Computed values

r²SCAN run on In2Sn(001) surface in No. 12, 6.5 Å thick finished: surface energy per unit area = 0.25 J/m^2
WC run on Nb3Te4 in No. 176, bromine substitutional on tellurium (6-fold site), 1 out of 16 finished: DOS within ~0.4 eV of E_F = 0.447 states/eV per atom
HSE run on TaRh2 in No. 62 finished: DOS within ~0.4 eV of E_F = 0.409 states/eV per atom
MGGAC run on yttrium tantalate(110) surface in No. 109, 4.9 Å thick finished: electron affinity = 2.96 eV
HSE run on V2Ru2Ga in Cmcm, (110) surface, 8.9 Å film (remark: doubtful: it includes the strain energy of another functional's geometry) finished: surface energy per unit area = 2.98 J/m^2
r²SCAN run on wolframite indium tantalate, carbon substitutional on oxygen (next to 1 In and 2 Ta), 1 out of 16 finished: calculated width of the largest electronic gap close to E_F = 1.482 eV, calculated electronic gap between occupied and empty levels = 1.482 eV
GGA-PBEsol run on chalcopyrite copper indium sulfide in No. 122 finished: volume = 20.8 Å^3/atom; vs expt.: volume 21.20 Å³/atom (diffraction)
SevenNet-l3i5 (machine-learned potential) run on Sn5Se6 in C2/m, (010) surface, 18.4 Å film finished: surface energy per unit area = 0.36 J/m^2
PET-OMat-S (machine-learned potential) run on CoPt3 in No. 123 (remark: without LO-TO splitting) finished: highest-frequency Γ mode without LO–TO splitting = 232 1/cm
SevenNet-l3i5 (machine-learned potential) run on Co4Pd in No. 166 finished: volume = 12.0 Å^3/atom
r²SCAN run on LuSi2NbO8 in No. 82, neutral niobium vacancy, 48-atom supercell finished: mean outward relaxation of the nearest neighbours around the defect = 0.126 Å, largest displacement of a host atom = 0.252 Å
LDA run on Mg6CuGa2 in No. 189, neutral gallium vacancy, relative to the pure elements, supercell of 27 atoms (remark: doubtful) finished: defect formation energy = 0.89 eV
GGA-PBEsol run on ordered InAs0.2Sb0.8(100) surface in No. 82, 15.2 Å thick finished: surface energy per unit area = 0.57 J/m^2
r2SCAN+SOC run on SrCo3Ge2 in No. 191 finished: DOS within ~0.4 eV of E_F = 0.751 states/eV per atom
r²SCAN run on In4Al3As4Sb3 in No. 44, neutral aluminum vacancy (site 1 of 3), relative to the pure elements, supercell of 28 atoms (remark: doubtful) finished: defect formation energy = 3.16 eV
r2SCAN+D3(BJ) run on K2RuOsO2Cl8 in P-1 finished: DOS within ~0.4 eV of E_F = 0.398 states/eV per atom, spin polarization around the Fermi energy = -47.12 %, largest local spin magnetic moment μ_spin = 1.428 Bohr magnetons, energy of mixing ΔE_mix (reference states: KOsOCl4 and KRuOCl4, both in space group C2/m) = -25.80 meV per atom